MACE-MPA-0 (machine-learned potential) run on BaCo2GeP (I4mm) finished: volume per atom = 19.4 Å^3/atom
r2SCAN run on YPt3P (P4mm) finished: volume per atom = 17.3 Å^3/atom
PET-OMAD-S (machine-learned potential) run on delafossite PtCoO2 finished: volume per atom = 10.1 Å^3/atom
HSE06+D3(BJ) run on La2Te2S (R-3m) finished: volume per atom = 33.0 Å^3/atom
BEEF-vdW run on K2ZnCl4 (I4/mmm) finished: volume per atom = 28.2 Å^3/atom; vs lab value: K2ZnCl4 (Pna21): volume 29.54 Å³/atom (diffraction)
HISS run on Ca3Cd2Sb4 (C2/m) finished: volume per atom = 29.2 Å^3/atom
MACE-MPA-0 (machine-learned potential) run on B3AlP3As (Amm2) finished: volume per atom = 14.1 Å^3/atom
rVV10 run on Pb2CdO2I2 (C2/m) finished: volume per atom = 26.3 Å^3/atom
PBEsol run on Nb5Sn (P2/m) (remark: doubtful: it relaxed to a cell whose proportions differ from the given one's by over 8%) finished: volume per atom = 18.0 Å^3/atom
HSE03 run on BaCuAuF6 (C2) finished: volume per atom = 17.0 Å^3/atom
PBEsol run on ordered CdS0.75Te0.25 (R3m) finished: volume per atom = 26.9 Å^3/atom
r2SCAN run on Mg2Y (Fd-3m) finished: volume per atom = 26.1 Å^3/atom; vs lab value: Mg2Y (P63/mmc): volume 25.47 Å³/atom (diffraction)
PBEsol run on rock salt SnSe, -3% [111] uniaxial strain finished: volume per atom = 26.0 Å^3/atom; vs lab value: unstrained SnSe (Fm-3m): volume 27.27 Å³/atom (diffraction)
PET-OMat-S (machine-learned potential) run on SrO2 (C2/c), -1.5% biaxial strain in the (001) plane finished: volume per atom = 15.4 Å^3/atom; vs lab value: unstrained SrO2 (I4/mmm): volume 13.76 Å³/atom (diffraction)
OFR2 run on GaAlSSe2 (Cc), (001)-plane biaxial strain: -4.5% finished: volume per atom = 21.7 Å^3/atom
HSE06 run on ordered Cs0.5Rb0.5VN2 (F-43m), -2% [110] uniaxial strain finished: volume per atom = 17.3 Å^3/atom
r2SCAN run on AlB2-type CaSi2, under 10 GPa finished: volume per atom = 17.9 Å^3/atom; vs lab value: CaSi2 (P-3m1) at ambient pressure: volume 22.25 Å³/atom (diffraction)
PBEsol run on W2TaAl3 (Cmmm) finished: volume per atom = 15.5 Å^3/atom
PET-MAD-S 1.6 (machine-learned potential) run on LaAuSi (Pmmm) finished: volume per atom = 23.2 Å^3/atom
HSE06 run on TiTaCr4 (F-43m), (110)-plane biaxial strain: +1% finished: volume per atom = 13.3 Å^3/atom
vdW-DF2 run on CsGaSbH (P3m1) finished: volume per atom = 31.7 Å^3/atom
LDA run on Y5Ag (P4/mmm) finished: volume per atom = 27.1 Å^3/atom
LDA run on VPd2Pt (P4/mmm), (100)-plane biaxial strain: -2.4% finished: volume per atom = 13.6 Å^3/atom
PET-OMat-S (machine-learned potential) run on BaAu2Ga2 (I4/mmm), +0.75% [001] uniaxial strain finished: volume per atom = 24.1 Å^3/atom
PBEsol run on Y2CuAu (Fm-3m) finished: volume per atom = 21.3 Å^3/atom
PBEsol run on LiAl2S3I (Cm) finished: volume per atom = 23.2 Å^3/atom
r2SCAN run on MgCd2P2 (P-3m1) finished: volume per atom = 20.6 Å^3/atom
PBEsol run on Au3InSb2 (I4/mmm) finished: volume per atom = 22.5 Å^3/atom
HSE06 run on Rh2NiSb (I4/mmm) finished: volume per atom = 14.4 Å^3/atom
MS1 run on half-Heusler LiMgAs finished: volume per atom = 19.6 Å^3/atom
vdW-DF-cx run on Mg6TeS5 (Pm) finished: volume per atom = 25.0 Å^3/atom
r2SCAN run on BaSr3O4 (Pm-3m) finished: volume per atom = 18.3 Å^3/atom